Simulation summary

HISS predicts that Ba2LaTaO6 (space group C2/m) has a computed largest spacing between adjacent energy levels near the Fermi level of 5.850 eV and a computed electronic gap between occupied and empty levels of 5.850 eV.
As measured, ZnO (phase not stated) has a band gap of 3.2 eV (probably optical gap). HSE06 hybrid DFT gives B1 ZnO a computed largest spacing between adjacent energy levels near the Fermi level of 2.709 eV and a computed electronic gap between occupied and empty levels of 2.709 eV.
Measurements on undoped ZnTiO3 (R-3) find a band gap of 3.06 eV. AM05 gives a neutral oxygen-site vacancy (2-fold site) in ZnTiO3 (space group P-1) (30-site supercell) a computed largest spacing between adjacent energy levels near the Fermi level of 2.179 eV and a computed electronic gap between occupied and empty levels of 2.179 eV.
r2SCAN+rVV10 gives arsenic replacing bismuth in Cs2LiBi (space group Cmcm) (sublattice concentration 1/8) a computed largest spacing between adjacent energy levels near the Fermi level of 1.014 eV and a computed electronic gap between occupied and empty levels of 1.014 eV.
HISS predicts that CdZn2S2Te (space group Imm2) has a computed largest spacing between adjacent energy levels near the Fermi level of 1.908 eV and a computed electronic gap between occupied and empty levels of 1.908 eV.
Measurements on undoped MgSiO3 (enstatite, Pbca) find a band gap of 8.8 eV (300 K, normal-incidence specular reflectance). HSE06 hybrid DFT gives silver replacing magnesium in post-perovskite MgSiO3 (sublattice concentration 1/12) a computed largest spacing between adjacent energy levels near the Fermi level of 4.226 eV, a computed electronic gap between occupied and empty levels of 1.947 eV, a total spin magnetic moment of the cell of 1 μB and a highest spin magnetic moment among all atomic sites of 0.498 μB.
r2SCAN meta-GGA gives FrAgGeF6 (space group P312) a computed largest spacing between adjacent energy levels near the Fermi level of 3.369 eV and a computed electronic gap between occupied and empty levels of 3.369 eV.
TASK gives antimony replacing phosphorus (site 2 of 5) in BeP2 (space group C2/c) (doped with 6.25% antimony) a computed largest spacing between adjacent energy levels near the Fermi level of 1.136 eV and a computed electronic gap between occupied and empty levels of 1.136 eV.
DD-RSH-CAM predicts that nickel replacing copper in wurtz-stannite MgCu2SiSe4 (sublattice concentration 1/8) has a computed largest spacing between adjacent energy levels near the Fermi level of 2.465 eV, a computed electronic gap between occupied and empty levels of 2.465 eV, a total spin magnetic moment of the cell of 1 μB and a highest spin magnetic moment among all atomic sites of 1.022 μB.
As measured, undoped MgSiP2 (chalcopyrite, I-42d) has a band gap of 2.03 eV (298 K, pseudodirect, E perpendicular to c, photoconductivity). evGW@r2SCAN predicts that Ru substituting for Si in chalcopyrite MgSiP2 (space group I-42d) (1 in 10) has a computed largest spacing between adjacent energy levels near the Fermi level of 0.975 eV and a computed electronic gap between occupied and empty levels of 0.975 eV.
When RuAl2 (Fddd) is measured, the band gap is 0.3 eV (polycrystal, 95% dense, Arrhenius fit of resistivity above 500 K). HSE12 gives RuAl2 (space group Fddd) a computed largest spacing between adjacent energy levels near the Fermi level of 0.828 eV and a computed electronic gap between occupied and empty levels of 0.828 eV.
HISS gives a neutral zinc-site vacancy (site 2 of 2) in MgCdZn4O6 (space group P3) (36-site supercell) a computed largest spacing between adjacent energy levels near the Fermi level of 1.911 eV, a computed electronic gap between occupied and empty levels of 0.460 eV, a total spin magnetic moment of the cell of 2 μB and a highest spin magnetic moment among all atomic sites of 0.563 μB.